Computed values

Calculations on C2SiTi (space group R3m) with PBEsol yield a hole effective mass (harmonic mean over directions) of 1.374 m0, a VRH shear modulus G of 64.37 GPa, an aggregate Young's modulus Y (VRH) of 173.4 GPa, a C11 of 348.7 GPa and a C12 of 112.9 GPa. Calculations on CrSe2Te2V (space group P-6m2) (+3% biaxial strain in the (0001) plane) with PBE yield a net magnetic moment μ of 0.49 Bohr magnetons per atom. Calculations on Li5SbO5 (space group C2/m) (-3% uniaxial strain along [001]) with PET-OMat-S (machine-learned potential) yield an atomic volume of 9.8 Å3/atom. Measurements on unstrained Li5SbO5 (C2/m) find a volume of 9.64 Å³/atom (diffraction). Calculations on BiInP2 (space group Cm) with PET-OMat-S (machine-learned potential) (remark: without LO-TO splitting) yield a top zone-centre optical mode of 288 1/cm. With Stillinger-Weber (force field), we obtain for Hg3ZnTe4 (space group P-4m2) (+2.4% biaxial strain in the (001) plane) a strain-induced change in total energy of 6.215 meV per atom and a mean biaxial stress (tension positive) of 1.265 GPa. With PBE, we obtain for PbSiSn3 (space group R3m) (on the lattice of Sn3GeSi) a mean nearest-neighbour (NN) spacing of 2.655 Å and an average nearest-neighbor distance at the 4-coordinate Pb site of 2.762 Å. With PBE, we obtain for Ni (space group Fm-3m) (remark: doubtful) an atomic volume of 10.8 Å3/atom. Measurements on it find a volume of 10.94 Å³/atom (293 K, diffraction). With vdW-DF-C09, we obtain for NTiW (space group Cm) a heat of formation of -1.17 eV atom⁻¹.